Computed values

Compound	Symmetry	System	Method	Remark	Result	observed
LaBiAl2O6	P42/mcm	-	PBEsol	-	lattice parameter a 5.308 Å; c 7.618 Å; crystal density 7.702 g/cc; mean nearest-neighbor separation 2.016 Å; mean interatomic distance between lanthanum and its 12 nearest neighbouring atoms 2.672 Å	-
InLuO$_{3}$ (1 0 0)	C2/m	film thickness 5.8 Å	PBE+D4	-	valence band maximum below the vacuum level 6.0 eV	-
MgCd4ZnTe6	Cm	Sb substituting for Cd (site 4 of 4), 1 in 12	PBE	-	theoretical widest DOS gap near the Fermi level E$_{F}$ 0.496 eV; theoretical energy of the lowest unoccupied state relative to the highest occupied state 0.137 eV	-
CdHgTe$_{2}$ (11$\bar{2}$0)	R3m	film thickness 9.2 Å	HSE06	-	valence band maximum below the vacuum level 5.5 eV	-
SSe$_{7}$	I4/mmm	-	r2SCAN+rVV10	doubtful: it includes the strain energy of another functional's geometry	mixing energy relative to S and Se in the Cmmm structure 4.640 meV per atom	-
SnCd2Se2Te	P-3m1	(11-20) surface, 6.3 Å film	PBE+D3	-	electronic density of states near the Fermi level (within about 0.2 eV) 0.391 states/eV per atom	-
Al$_{2}$O$_{6}$SiZn	P$\bar{3}$m1	-	PBE+D3(BJ)	-	lattice parameter a 2.912 Å; c 14.02 Å	-
orthorhombic O$_{3}$SnSr (0 0 1)	Pnma	film thickness 11.6 Å	rigid-ion Morse (force field)	doubtful	specific surface energy 1.7 J/m^2	-
Au$_{2}$Ge$_{2}$MgTi	R3m	-	PET-OMat-S (machine-learned potential)	-	ΔE$_{f}$ -0.3 eV/atom	-
Br$_{2}$Cl$_{3}$Cs$_{2}$IPb$_{2}$	Pmm2	-	LDA	-	electron effective mass m* 0.25 mₑ	-
Ir	-	film, in (001) orientation,, ~10 Å thick, outermost Ir replaced by Ru	vdW-DF	-	electronic density of states near the Fermi level (within about 0.2 eV) 1.190 states/eV per atom	-
K2TaAsO6	Fm-3m	-	HSE06	-	theoretical band gap E$_{g}$ 3.3 eV	-
Cs$_{2}$F$_{6}$Ge	P$\bar{3}$m1	-	LDA	-	volume per atom 16 Å3/atom	Cs2F6Ge (Fm-3m): volume = 20.18 Å³/atom (diffraction)
SiGe	Imm2	(010) surface, 11.9 Å film, hydrogen-capped	PBE	-	theoretical band gap E$_{g}$ 1.0 eV	Si0.5Ge0.5 (alloy, amorphous): optical gap = 1.43 eV (film, hydrogenated a-Si,Ge:H, about 50 at.% Ge, magnetron sputtered, Tauc plot)
CuAu-ordered GaInP$_{2}$	-	-	vdW-DF-C09	-	theoretical widest DOS gap near the Fermi level E$_{F}$ 1.045 eV; theoretical energy of the lowest unoccupied state relative to the highest occupied state 1.045 eV	Ga0.5In0.5P (alloy, F-43m): band gap = 1.98 eV
Ti (0 0 1)	Fm$\bar{3}$m	film thickness 18.3 Å	PBEsol	-	work function 4.2 eV	Ti (P63/mmc): work function = 4.33 eV